Calculated properties

cubic PdRuV6 (space group No. 200), neutral antisite vanadium on the ruthenium sublattice, 32-atom host supercell by r2SCAN meta-GGA => average displacement of first-nearest-neighbor atoms away from the defect site -0.018 Å, maximum atomic displacement in the host lattice 0.025 Å
CaGeO3 wollastonite (space group P-1), Sr substituting for Ca (site 3 of 3), 1 in 6 by r²SCAN+rVV10 => calculated largest Eg near the Fermi energy 4.165 eV, calculated gap between the highest occupied and lowest unoccupied levels 4.165 eV
FeO6Sr2Ta, (010) surface slab, thickness ≈ 11 Å, S substituted for the outermost O by DFT (PBEsol) (remark: doubtful) => maximum spin magnetic moment on a single atom 3.678 μ_B
Ba3CaSe4 (space group Cmmm) by HSE06 hybrid DFT => volume per atom 33.9 Å^3/atom
trigonal Ag2FeO8RbV2 (space group No. 147), neutral native iron interstitial (Fe_i), relative to the pure elements, supercell of 42 atoms by vdW-DF2 (remark: not the ground state; doubtful: it includes the strain energy of another functional's geometry) => formation energy 1.74 eV
B2 TiCo (space group Pm-3m), Li substituting for Ti, 1 in 16 by PBEsol+DMFT => largest local d moment surviving at long times in the paramagnet 0.508 μ_B, instantaneous d-shell moment (maximum over sites) 1.625 μ_B
TiNb2Mo6 (space group P-1), (001) surface, 15.1 Å film by r2SCAN meta-GGA => surface energy γ 3.02 J/m²
rhombohedral GeIn4Se8Sn (space group No. 160) by DFT (PBEsol) => N(E) within ~0.4 eV of EF 0.276 states/eV per atom
orthorhombic GeIrTi (space group No. 62) by HSE06 hybrid DFT => formation enthalpy -0.85 eV/atom
orthorhombic Al8Ir3Pt2Rh3 (space group No. 42) by PET-OMat-S (machine-learned potential) => volume per atom 13.9 Å^3/atom
NbMo, (110) film, about 9 Å thick, with Ti for the outermost Nb by DFT (PBEsol) => calculated energy gap 0.00 eV
wurtzite ZnTe (space group P63mc), Hf substituting for Zn, 1 in 18 by M05 => calculated largest Eg near the Fermi energy 1.608 eV, calculated gap between the highest occupied and lowest unoccupied levels 1.351 eV, total spin magnetic moment of the cell 2 μ_B, maximum spin magnetic moment on a single atom 0.957 μ_B [experimental value: ZnTe (P63mc): band gap 2.3 eV (nanostructure, micro-photoluminescence of single nanowires at room temperature)]